Simulation summary

Crystal  Space group  expt.  Theory  Calculated energy gap [eV]
Sr6O5S  No. 12  -  hybrid DFT (HSE06)  4.3
InBrCl2  C2/m  -  hybrid DFT (HSE06)  4.2
Cs2CuP  No. 63  -  hybrid DFT (HSE06)  1.6
Li2TlMgSbSe4  No. 186  -  G0W0 with spin-orbit coupling  1.2
lanthanum orthovanadate  No. 64  LaVO4 (monoclinic monazite, P21/c): band gap = 3.5 eV (powder)  hybrid DFT (HSE06)  4.7
Cu3N  Pm-3m  band gap = 1.75 eV  hybrid DFT (HSE06)  1.0
tetragonal CsN3  I4/mcm  -  r²SCAN+rVV10  4.5
LHO  No. 4  La2Hf2O7 (amorphous): optical gap = 5.43 eV (film, indirect, annealed at 850 C, transmittance Tauc plot)  DFT (r2SCAN)  4.8
KEuF4  No. 62  -  hybrid DFT (HSE06)  5.0
Ga2Te5  I4/m  Ga2Te5 (I4/m): smallest direct gap = 1.36 eV (film, optical absorption corrected for scattering)  r²SCAN+rVV10  1.2
NbIrSi  No. 216  -  hybrid DFT (HSE06)  1.2
CsNa2TaP8  No. 126  -  hybrid DFT (HSE06)  2.5